Simulation summary

Cu4Si (space group P2_13, No. 198) by DFT (r2SCAN) => shear modulus G 57 GPa, Young's modulus (Y) 154 GPa
Zn4Sn3TaN8 (space group Cm) by DFT (r2SCAN) => shear modulus G 59 GPa, Young's modulus (Y) 155 GPa
SnBi4Sb4Se (space group I4) by r2SCAN+rVV10 => shear modulus G 15 GPa, Young's modulus (Y) 41 GPa
NiPtS2Br2 (space group P-3m1, No. 164) by r2SCAN+rVV10 => shear modulus G 23 GPa, Young's modulus (Y) 58 GPa
Mg3Ni20B6 (space group Fm-3m) by DFT (r2SCAN) => shear modulus G 96 GPa, Young's modulus (Y) 251 GPa
tiemannite (HgSe) by r2SCAN+rVV10 => shear modulus G 13 GPa, Young's modulus (Y) 35 GPa; vs observed: shear modulus = 14.8 GPa (isotropic average of measured elastic constants)
HgCdI4 (space group P-4m2, No. 115) by DFT (r2SCAN) => shear modulus G 4 GPa, Young's modulus (Y) 11 GPa
ScAlF6 (space group R-3, No. 148) by DFT (r2SCAN) => shear modulus G 39 GPa, Young's modulus (Y) 75 GPa
D022 TaAl3 (space group I4/mmm, No. 139) by DFT (r2SCAN) => shear modulus G 115 GPa, Young's modulus (Y) 272 GPa
WO2 (space group P212121) by r2SCAN+U => shear modulus G 138 GPa, Young's modulus (Y) 349 GPa
BPON2 (space group Cc, No. 9) by DFT (r2SCAN) => shear modulus G 155 GPa, Young's modulus (Y) 349 GPa
BaCuZn2 (space group R-3m, No. 166) by DFT-PBEsol => shear modulus G 14 GPa, Young's modulus (Y) 37 GPa
Lu2PtB3C3Bi (space group R3) by DFT (r2SCAN) => shear modulus G 62 GPa, Young's modulus (Y) 157 GPa
Ag3Mg2O3 (space group R-3m, No. 166) by DFT (r2SCAN) => shear modulus G 58 GPa, Young's modulus (Y) 153 GPa
Re3CoOs (space group Pmma) by DFT (r2SCAN) => shear modulus G 184 GPa, Young's modulus (Y) 469 GPa
Al3B4 (space group R-3m, No. 166) by DFT (LDA) => shear modulus G 102 GPa, Young's modulus (Y) 254 GPa
LiBe (space group Fd-3m, No. 227) by DFT (r2SCAN) => shear modulus G 40 GPa, Young's modulus (Y) 95 GPa
PaGeSb (space group P4/nmm, No. 129) by DFT-PBEsol => shear modulus G 32 GPa, Young's modulus (Y) 87 GPa
Li2Zr3N4 (space group R-3m, No. 166) by DFT (r2SCAN) => shear modulus G 135 GPa, Young's modulus (Y) 324 GPa
MgCu2 (space group P6_3/mmc, No. 194) by DFT (r2SCAN) => shear modulus G 42 GPa, Young's modulus (Y) 111 GPa; vs observed: MgCu2 (Fd-3m): shear modulus = 36 GPa (Voigt average from measured stiffnesses)
Mg17CoO18 (space group P-3m1, No. 164) by r2SCAN+U => shear modulus G 131 GPa, Young's modulus (Y) 312 GPa
InSnS2 (space group R-3m, No. 166) by r2SCAN+rVV10 => shear modulus G 22 GPa, Young's modulus (Y) 60 GPa
CsIn3Te4 (space group C2/c, No. 15) by r2SCAN+rVV10 => shear modulus G 7 GPa, Young's modulus (Y) 19 GPa
B2O3-II by DFT (r2SCAN) => shear modulus G 171 GPa, Young's modulus (Y) 386 GPa; vs observed: B2O3 (amorphous): shear modulus = 6.8 GPa (glass, listed for glass transition range), Young's modulus = 17 GPa
La3Ge6N11 (space group P4bm, No. 100) by DFT (r2SCAN) => shear modulus G 74 GPa, Young's modulus (Y) 181 GPa
La2ZnGeC6 (space group P-6m2) by DFT-PBEsol => shear modulus G 80 GPa, Young's modulus (Y) 201 GPa
BaYAlTiO6 (space group Cm, No. 8) by DFT (r2SCAN) => shear modulus G 104 GPa, Young's modulus (Y) 261 GPa
MgGaSiAs3 (space group Cc, No. 9) by r2SCAN+rVV10 => shear modulus G 36 GPa, Young's modulus (Y) 92 GPa
Hg3V2O6 (space group C2/m) by DFT (r2SCAN) => shear modulus G 12 GPa, Young's modulus (Y) 32 GPa
Hf4CN3 (space group Pmmm, No. 47) by DFT-PBEsol => shear modulus G 182 GPa, Young's modulus (Y) 447 GPa
Nb2O3F3 (space group R-3m, No. 166) by DFT (r2SCAN) => shear modulus G 66 GPa, Young's modulus (Y) 172 GPa
WMoO4 (space group Cmmm, No. 65) by r2SCAN+U => shear modulus G 99 GPa, Young's modulus (Y) 261 GPa